Cs2SnI6 (Fm-3m), -2% uniaxial strain along [001]; HSE06; calculated bandgap: 0.94 eV
Co2IrPd2Si5 (P4mm); PBEsol; cell volume per atom: 12.3 Å3/atom
beta-BiI, biaxially strained by +1% in the (100) plane; PET-OMAD-S+D3(BJ) (machine-learned potential); cell volume per atom: 36.1 Å3/atom [experimental value: unstrained BiI (C2/m): volume = 39.78 Å³/atom (diffraction)]
In3ScO6 (R3, no. 146); LDA; calculated minimum direct energy gap: 2.003 eV
α-Ti (P6_3/mmc, no. 194); r2SCAN; cell volume per atom: 17.3 Å3/atom [experimental value: volume = 17.66 Å³/atom (diffraction)]
Ba2VIrO6 (Fm-3m, no. 225); r2SCAN; magnetic moment per atom: 0.00 μ_B/atom
h-BN (P6_3/mmc, no. 194), uniaxial [11-20] strain of -1.6%; HSE06@PBE (remark: doubtful: the cell may not be fully relaxed); calculated bandgap: 4.84 eV [experimental value: unstrained BN (hexagonal (α-BN), P63/mmc): band gap = 6.0 eV (approximate)]
In4P2NSb (R3m, no. 160); PBEsol; formation energy per atom: 0.06 eV atom⁻¹
PrSmO3 (P2/m, no. 10); SevenNet-l3i5 (machine-learned potential); cell volume per atom: 15.6 Å3/atom
RuNiAl2 (P4/mmm, no. 123), uniaxial [001] strain of +1.6%; PET-OMat-S (machine-learned potential); cell volume per atom: 12.9 Å3/atom
Sm4Mn3Sb8 (I-42m, no. 121); PBE; cell volume per atom: 26.0 Å3/atom
TaAs (I4_1md, no. 109), biaxially strained by -0.8% in the (001) plane; PBEsol; out-of-plane strain ε⊥ for the (001) orientation: 0.870 %
PdPtCo2O4 (C2/m), -3% biaxial strain in the (100) plane; PBEsol; cell volume per atom: 9.6 Å3/atom
MnSb2F12, isolated sheet, uniaxial strain of +1.5% in the sheet plane, transverse to the shortest primitive vector, no Poisson relaxation; PBEsol; maximum atom-resolved spin moment: 4.142 Bohr magnetons; elastic strain energy: 0.338 meV atom⁻¹; 2D uniaxial stress σ (positive in tension): 0.425 N/m
CaTiO3 (Pm-3m, no. 221), in the SrTiO3 lattice; GW (G0W0 from PBE); calculated bandgap: 3.33 eV [experimental value: unstrained CaTiO3 (Pnma): band gap = 3.4 eV (ceramic, approximate)]
CuHf (Pm-3m); r2SCAN (remark: doubtful: it includes the strain energy of another functional's geometry); formation energy per atom: -0.07 eV atom⁻¹